Calculated properties

According to PBEsol, PbSbS2Br in C2/m (+2% uniaxial strain along [100]) (remark: without LO-TO splitting) has a highest Γ-point phonon frequency of 288 1/cm.
According to MACE-MPA-0 (machine-learned potential), Ga2B2PSb3 in R3m (remark: without LO-TO splitting) has a highest Γ-point phonon frequency of 463 1/cm.
According to SevenNet-l3i5 (machine-learned potential), MoTiN₂ in P6₃/mmc, #194 (external pressure of 8 GPa) (remark: without LO-TO splitting) has a highest Γ-point phonon frequency of 605 1/cm.
According to LDA, 1T-SnSSe (+0.75% equibiaxial strain in (0001)) (remark: without LO-TO splitting) has a highest Γ-point phonon frequency of 305 1/cm.
According to PET-OMat-S (machine-learned potential), GeSi3 in P21/m (at 4.5 GPa) (remark: without LO-TO splitting) has a highest Γ-point phonon frequency of 517 1/cm. As measured, Si0.75Ge0.25 (diamond-type random alloy, Fd-3m) has a highest zone-centre phonon of 502 cm⁻¹ (film, 300 K, Raman scattering).
According to PET-MAD-S 1.6 (machine-learned potential), TiSiC₂ in P3m1, #156 (remark: without LO-TO splitting) has a highest Γ-point phonon frequency of 878 1/cm.
At the LDA level, CsAgMgSe2 in P-4m2 (remark: without LO-TO splitting) shows a highest Γ-point phonon frequency of 263 1/cm.
At the PBE+D3(BJ) level, 2H-WSe2 in P63/mmc (-4.5% biaxial strain in the (0001) plane, other dimensions held) (remark: without LO-TO splitting) shows a highest Γ-point phonon frequency of 317 1/cm. In experiments on unstrained WSe2 (P63/mmc), the highest zone-centre phonon is 310 cm⁻¹ (resonant Raman scattering).
At the PET-OMAD-S (machine-learned potential) level, HfNb3Si4 in Pmm2 (remark: without LO-TO splitting) shows a highest Γ-point phonon frequency of 422 1/cm.
At the PBEsol level, B2 MnNi (remark: without LO-TO splitting) shows a highest Γ-point phonon frequency of 257 1/cm.
At the PET-OMat-S (machine-learned potential) level, a sheet of GeSe (+1.5% biaxial strain in its plane) (remark: without LO-TO splitting) shows a highest Γ-point phonon frequency of 235 1/cm.
According to MACE-MPA-0+D3(BJ) (machine-learned potential), KLaHf2O6 in Pmm2 (remark: without LO-TO splitting) has a highest Γ-point phonon frequency of 782 1/cm.